[DFT (PBEsol)] F8 In1 Pt2 [C2/m, No. 12], +1% (010) biaxial strain: calculated band gap = 0.00 eV
[mBJ] SrTaNO2 [P4mm]: calculated band gap = 2.71 eV [observed: SrTaNO2 (tetragonal perovskite, I4/mcm): band gap = 2.1 eV (powder, diffuse reflectance)]
[B3LYP] Al2NP [Pmc21], -3% uniaxial strain along [010]: calculated band gap = 2.19 eV
[GW (G0W0@r2SCAN)] Al2 S6 Sr3 [I4/mmm, No. 139]: calculated band gap = 1.25 eV
[PBEsol0] Al1 Cd1 Sb1 Se1 [R3m, No. 160]: calculated band gap = 1.73 eV
[r2SCAN meta-GGA] BaIrRhC2 [I-4m2]: calculated band gap = 0.00 eV
[HSE06 hybrid DFT] Cu3In2 [P-3m1]: calculated band gap = 0.00 eV
[r2SCAN+D3(BJ)-ATM] S3 Si1 Zn1 [R-3, No. 148]: calculated band gap = 2.12 eV